First-principles data

formula; space group; system; expt.; method; remark; computed smallest valence-to-conduction band gap at the same k-point [eV]
NaSr₂AsCl₂; No. 187; -; -; HSE06; -; 0.763
PtMoSe3Te; -; sheet; -; r2SCAN; -; 0.373
Mg₂CdZn₃O₆; No. 146; uniaxial strain ∥ [0001]: +2.4%; -; TPSS; -; 1.259
wurtzite GaN; No. 186; -; band gap = 3.4 eV (2H); PBE; -; 1.712
cubic Ba₂YTaO₆; -; -; band gap = 4.6 eV (powder, diffuse reflectance); PBEsol; -; 3.355
Cs₂AgYCl₆; No. 225; ε = +4.5% along [001], all other strain components zero; -; HSE06@PBE; -; 5.765
matlockite-type BaFBr; -; -; band gap = 8.3 eV (excitation spectrum threshold); PBEsol; -; 4.658
TlBiCl4; Cmmm; -; -; GW (G0W0@PBE); -; 3.084
ordered Zr₀.₅Ti₀.₅S₂; No. 164; applied [0001]–[11̄00] shear of +3.6%; -; HSE06; doubtful: the step to a band edge, which was taken from another method's bands, may not hold here; 1.037
ScTaO₄; No. 119; uniaxial strain ∥ [100]: +3%; -; HSE06; -; 4.383
SnTi3S8; P-4; -; -; r2SCAN; -; 1.733
Mg₄SnZnO₆; No. 10; at 6 GPa; -; HSE06@PBE; -; 1.720